Simulation summary

GaAlN₂ (R3m) by PBEsol on HSE06 bands + SOC → spherically averaged electron mobility μ_n (300 K) 1404 cm²/Vs, basal-plane electron mobility at 300 K 1395 cm²/Vs, electron mobility μ_e in the c direction at 300 K 1422 cm²/Vs, Tr(μ_h)/3 at T = 300 K 65.06 cm²/Vs, hole mobility in the ab plane at 300 K 89.17 cm²/Vs, 300 K hole mobility along the crystallographic c axis 16.82 cm²/Vs [observed: Al0.5Ga0.5N (alloy, P63mc): electron mobility = 74 cm²/(V s) (film, 4.4e+18 carriers per cm³, n-type, Si-In co-doped), electron mobility = 33.6 cm²/(V s) (film, doped, 1.4e+18 carriers per cm³, 295 K, Hall mobility, van der Pauw Hall effect); Al0.5Ga0.5N (alloy, wurtzite, P63mc): hole mobility = 2.7 cm²/(V s) (film, 2.2e+17 carriers per cm³, p-type, Mg-doped, on AlN/sapphire template)]
BeZnTe₂ (R3m) by PBEsol on HSE06 bands + SOC → spherically averaged electron mobility μ_n (300 K) 201.0 cm²/Vs, basal-plane electron mobility at 300 K 163.8 cm²/Vs, electron mobility μ_e in the c direction at 300 K 275.4 cm²/Vs, average in-plane electron mobility at 300 K (strain plane) 163.8 cm²/Vs, electron mobility μ_e normal to the strain plane at 300 K 275.4 cm²/Vs, Tr(μ_h)/3 at T = 300 K 297.5 cm²/Vs
Sc₂InGaN₄ (P3m1), uniaxial strain ∥ [0001]: +0.8% by PBEsol on HSE06 bands + SOC → spherically averaged electron mobility μ_n (300 K) 478.3 cm²/Vs, electron mobility parallel to the applied stress at 300 K 265.3 cm²/Vs, μ_n (⊥ stress, avg., 300 K) 584.7 cm²/Vs, Tr(μ_h)/3 at T = 300 K 21.72 cm²/Vs, μ_p (∥ stress, 300 K) 0.045 cm²/Vs, μ_p (⊥ stress, avg., 300 K) 32.55 cm²/Vs
MgTe (Fm3̄m) by PBEsol on HSE06 bands + SOC → spherically averaged electron mobility μ_n (300 K) 208.4 cm²/Vs, Tr(μ_h)/3 at T = 300 K 33.49 cm²/Vs
Sc₂InAlN₄ (Cmmm), -2% (100) biaxial strain by PBEsol on HSE06 bands + SOC → spherically averaged electron mobility μ_n (300 K) 327.0 cm²/Vs, electron mobility μ_e normal to the strain plane at 300 K 477.1 cm²/Vs, Tr(μ_h)/3 at T = 300 K 301.3 cm²/Vs, average μ_h in the strain plane at 300 K 335.2 cm²/Vs, out-of-plane hole mobility at 300 K (normal to the strain plane) 233.6 cm²/Vs
Cd₃ZnSe₄ (P4̄3m) by PBEsol on HSE06 bands + SOC → spherically averaged electron mobility μ_n (300 K) 764.0 cm²/Vs, Tr(μ_h)/3 at T = 300 K 42.67 cm²/Vs
Sr₂AuAs (Fm3̄m) by PBEsol on HSE06 bands + SOC → spherically averaged electron mobility μ_n (300 K) 347.7 cm²/Vs, Tr(μ_h)/3 at T = 300 K 319.2 cm²/Vs
Al₄P₂AsSb (Amm2), -1.5% (001) biaxial strain by PBEsol on HSE06 bands + SOC → spherically averaged electron mobility μ_n (300 K) 721.7 cm²/Vs, average in-plane electron mobility at 300 K (strain plane) 587.7 cm²/Vs, electron mobility μ_e normal to the strain plane at 300 K 989.8 cm²/Vs, Tr(μ_h)/3 at T = 300 K 331.4 cm²/Vs, average μ_h in the strain plane at 300 K 403.9 cm²/Vs, out-of-plane hole mobility at 300 K (normal to the strain plane) 186.4 cm²/Vs
Si₃Ge₂Sn (I4̄m2), uniaxial strain ∥ [001]: -2.4% by PBEsol on HSE06 bands + SOC (remark: doubtful) → spherically averaged electron mobility μ_n (300 K) 771.3 cm²/Vs, electron mobility parallel to the applied stress at 300 K 116.5 cm²/Vs, μ_n (⊥ stress, avg., 300 K) 1099 cm²/Vs
HfZrS₄ (C2/m) by PBEsol on HSE06 bands + SOC (remark: doubtful) → spherically averaged electron mobility μ_n (300 K) 50.18 cm²/Vs, electron mobility parallel to the applied stress at 300 K 60.11 cm²/Vs, μ_n (⊥ stress, avg., 300 K) 45.22 cm²/Vs, Tr(μ_h)/3 at T = 300 K 19.24 cm²/Vs, μ_p (∥ stress, 300 K) 10.97 cm²/Vs, μ_p (⊥ stress, avg., 300 K) 23.38 cm²/Vs
rock-salt CdS by PBEsol on HSE06 bands + SOC (remark: doubtful) → spherically averaged electron mobility μ_n (300 K) 195.4 cm²/Vs, average in-plane electron mobility at 300 K (strain plane) 195.4 cm²/Vs, electron mobility μ_e normal to the strain plane at 300 K 195.4 cm²/Vs, Tr(μ_h)/3 at T = 300 K 26.01 cm²/Vs, average μ_h in the strain plane at 300 K 26.01 cm²/Vs, out-of-plane hole mobility at 300 K (normal to the strain plane) 26.01 cm²/Vs [observed: CdS (P63mc): electron mobility = 0.034 m²/(V s) (300 K, pure); CdS (hexagonal, P63mc): hole mobility = 50 cm²/(V s) (300 K, highest reported)]
MgZn₃S₄ (P4̄3m) by PBEsol on HSE06 bands + SOC → spherically averaged electron mobility μ_n (300 K) 362.6 cm²/Vs, Tr(μ_h)/3 at T = 300 K 28.88 cm²/Vs